PET-OMat-S (machine-learned potential) run on Ir2CoAl in P3m1 finished: V/N = 14 A^3/atom
PBE run on vanadium dioxide in I41/amd finished: V/N = 11 A^3/atom; vs lab value: VO2 (P21/c): volume = 9.79 Å³/atom (diffraction)
MACE-MPA-0 (machine-learned potential) run on L12 PdNi3 in Pm-3m finished: V/N = 12 A^3/atom
r2SCAN run on SnSi2Ge3 in P3m1, -0.5% uniaxial strain parallel to [0001] finished: V/N = 24 A^3/atom
PET-MAD-S 1.6 (machine-learned potential) run on W2MoN3 in R3, -1.6% biaxial strain in the (0001) plane finished: V/N = 12 A^3/atom
PBE run on W4Ti in I4/m finished: V/N = 16 A^3/atom
PBEsol run on Li2AgBi in F-43m finished: V/N = 19 A^3/atom; vs lab value: volume = 19.10 Å³/atom (diffraction)
PET-OMat-S (machine-learned potential) run on Ti2V2Si3Ge in Pm, +1% uniaxial strain parallel to [010] finished: V/N = 14 A^3/atom
SevenNet-0 (machine-learned potential) run on W2Mo5CrN8 in Pm, -2% uniaxial strain parallel to [010] finished: V/N = 10 A^3/atom
SevenNet-l3i5 (machine-learned potential) run on LaFeAl2O6 in Fm-3m (remark: not the ground state) finished: V/N = 10 A^3/atom
r2SCAN run on Ta3VN4O4 in Cm, -3% uniaxial strain parallel to [010] finished: V/N = 13 A^3/atom
PET-OMat-S (machine-learned potential) run on Sn2GeTe3 in P-3m1, +1.6% uniaxial strain parallel to [1-100] finished: V/N = 31 A^3/atom
PET-OMAD-S+D3(BJ) (machine-learned potential) run on Mg2AsCl in R3m (remark: doubtful: it relaxed to a cell whose proportions differ from the given one's by over 8%) finished: V/N = 24 A^3/atom
r2SCAN run on Pd4FePt3 in I4/mmm finished: V/N = 15 A^3/atom
PBE run on rock-salt zinc oxide, +1% (001) biaxial strain finished: V/N = 10 A^3/atom; vs lab value: unstrained ZnO (P63mc): volume = 11.90 Å³/atom (293 K, diffraction)
WC run on c-zirconia finished: V/N = 11 A^3/atom; vs lab value: volume = 10.99 Å³/atom (diffraction)
PBEsol run on Ti2AuCuSi4 in P-4m2, pressurized to 15 GPa finished: V/N = 13 A^3/atom
PW91 run on Zn4Te3S in P1 finished: V/N = 28 A^3/atom
PBE+U run on Gd3Pt6Ga2 in Im-3m finished: V/N = 20 A^3/atom
PBE run on RuNiBi2 in P-3m1, -0.8% (0001) biaxial strain finished: V/N = 20 A^3/atom
GFN1-xTB (tight binding) run on titanium dioxide (anatase), -2.25% uniaxial strain parallel to [001] finished: V/N = 10 A^3/atom; vs lab value: unstrained TiO2 (I41/amd): volume = 11.36 Å³/atom (diffraction)
PBE run on TiMoN in C2/c finished: V/N = 12 A^3/atom
GFN1-xTB (tight binding) run on CoNi3GeSi3 in Pm, -1% (001) biaxial strain (remark: doubtful: it relaxed to a cell whose proportions differ from the given one's by over 8%) finished: V/N = 13 A^3/atom
PBEsol run on V2NbN3 in P-6, +2.25% (0001) biaxial strain finished: V/N = 10 A^3/atom
r2SCAN run on Sr2FeTaO6 in P4/mmm, +1% uniaxial strain parallel to [100] finished: V/N = 13 A^3/atom; vs lab value: unstrained Sr2FeTaO6 (P21/c): volume = 12.57 Å³/atom (diffraction)
SevenNet-0 (machine-learned potential) run on 10H-zinc sulfide in P63mc, +2.4% uniaxial strain parallel to [0001] finished: V/N = 20 A^3/atom; vs lab value: unstrained ZnS (10-layer polytype, P63mc): volume = 19.76 Å³/atom (diffraction)
r2SCAN+rVV10 run on Pb2SSe in R-3m finished: V/N = 28 A^3/atom
r2SCAN+D3(BJ) run on GaB5N5P in P3m1 finished: V/N = 10 A^3/atom
r2SCAN run on In4Al2P5As in Pmm2 finished: V/N = 24 A^3/atom
PET-OMAD-S+D3(BJ) (machine-learned potential) run on Sc8AlInN10 in R-3m, pressurized to 9 GPa finished: V/N = 10 A^3/atom
r2SCAN+D3(BJ) run on NaBiS2 in Cccm finished: V/N = 23 A^3/atom
PBEsol run on GaAl6P7 in R3m finished: V/N = 20 A^3/atom